First-principles data

Ti2MoRu [Fm-3m]; r2SCAN+rVV10+SOC; V/N: 15 Å³/atom
V₂CuAl [I4/mmm]; PET-OMAD-S (machine-learned potential); V/N: 13 Å³/atom
ordered Sn₀.₅Ge₀.₅ [P3m1], at 3 GPa; DFT (PBEsol); V/N: 27 Å³/atom
zinc blende BeSe [F4̄3m], at 20 GPa; GFN1-xTB (tight binding); V/N: 15 Å³/atom
K₄HClBr₂ [P2/m], +1.5% biaxial strain in the (001) plane; PET-MAD-S 1.6 (machine-learned potential); V/N: 32 Å³/atom
Ba2CuO3 [Immm], -1.5% biaxial strain in the (001) plane; MACE-MPA-0 (machine-learned potential); V/N: 17 Å³/atom
Ba₂Sr₃Pd [Immm], -1.6% biaxial strain in the (001) plane; PET-OMAD-S (machine-learned potential); V/N: 46 Å³/atom
Hf₂ZrS₂Te₄ [C2/m]; r2SCAN+D3(BJ); V/N: 29 Å³/atom
In₂Al₄Sb₃As₃ [P3m1]; DFT (PBEsol); V/N: 28 Å³/atom
rock salt CrC; hybrid DFT (HSE06); V/N: 9 Å³/atom
Na₃LuCl₆ [R3]; DFT (PBEsol); V/N: 25 Å³/atom
RhZn2In [I-4m2]; MACE-MPA-0 (machine-learned potential); V/N: 16 Å³/atom
HfMoN₂ [P312]; DFT (r2SCAN); V/N: 11 Å³/atom
FeV [Pm3̄m], -2% biaxial strain in the (001) plane; DFT (PBEsol); V/N: 11 Å³/atom; vs expt.: unstrained FeV (Pm-3m): volume 12.32 Å³/atom (diffraction)
Cu2Au [Cmcm]; DFT (PBEsol); V/N: 13 Å³/atom
MnCr2SnO6 [R3]; rigid-ion Morse (force field); V/N: 11 Å³/atom